Calculated properties

Experiment gives Ti5Si4 (P41212) a formation enthalpy of -683 kJ/mol (mass spectrometry). With DFT (r2SCAN), we obtain for Ti5Si4 (space group Pnma) a formation energy of -0.8 eV per atom.
With a fit to the RPA's screening (on r2SCAN's bands), we obtain for BeWO4 (space group Pm-3n, No. 223) an inverse range of the screening of 1.13 Å⁻¹.
Calculations on the (110) surface of LaPt4Hg (space group F-43m) with DFT (r2SCAN) yield a surface energy of 1.4 J/m².
Calculations on the (10-2) surface of K2Ba5F12 (space group P1) with r2SCAN+rVV10 yield a surface energy of 0.4 J/m².